Simulation summary

crystal & symmetry & system & functional & remark & mean atomic volume [Å^3/atom] & experiment \\
\hline
SrCr2SiO6 & Cc & - & PBE+U & - & 12.6 & - \\
LaGe (lanthanum monogermanide) & Pnma & - & DFT (PBEsol) & - & 25.9 & LaGe (Cmcm): volume 26.46 Å³/atom (diffraction) \\
rhombohedral BFO & - & ε_[0001] = +2%, uniaxial & DFT (PBEsol) & not the ground state; doubtful & 11.7 & unstrained BiFeO3 (R3c): volume 12.47 Å³/atom (295 K, diffraction) \\
ordered Ge₀.₇₅Si₀.₂₅ & P3m1 & - & DFT (PBE) & - & 22.9 & - \\
spinel CuTi₂S₄ & - & - & DFT (LDA) & - & 17.0 & volume 17.89 Å³/atom (293 K, diffraction) \\
PtNiSi2 & Pmc21 & -1.5% biaxial strain in the (001) plane & DFT (r2SCAN) & - & 13.2 & - \\
ordered InP₀.₅As₀.₅ & P4̄m2 & - & DFT (PBE) & - & 27.8 & - \\
LaScO₃ (lanthanum scandium oxide) & P3̄m1 & - & MACE-MPA-0+D3(BJ) (machine-learned potential) & - & 13.6 & LaScO3 (Pnma): volume 13.31 Å³/atom (diffraction) \\
K₂NbBiO₆ & Fm3̄m & - & DFT (PBEsol) & - & 13.6 & - \\
ordered Sn₀.₇₅Si₀.₂₅O₂ & Cmmm & 10 GPa & SevenNet-l3i5 (machine-learned potential) & - & 10.8 & - \\
CdSiN₂ & R3m & - & PBE+D3 & - & 12.3 & - \\
NbReS₂Te₂ & Pm & - & PBE+D3(BJ) & - & 21.0 & - \\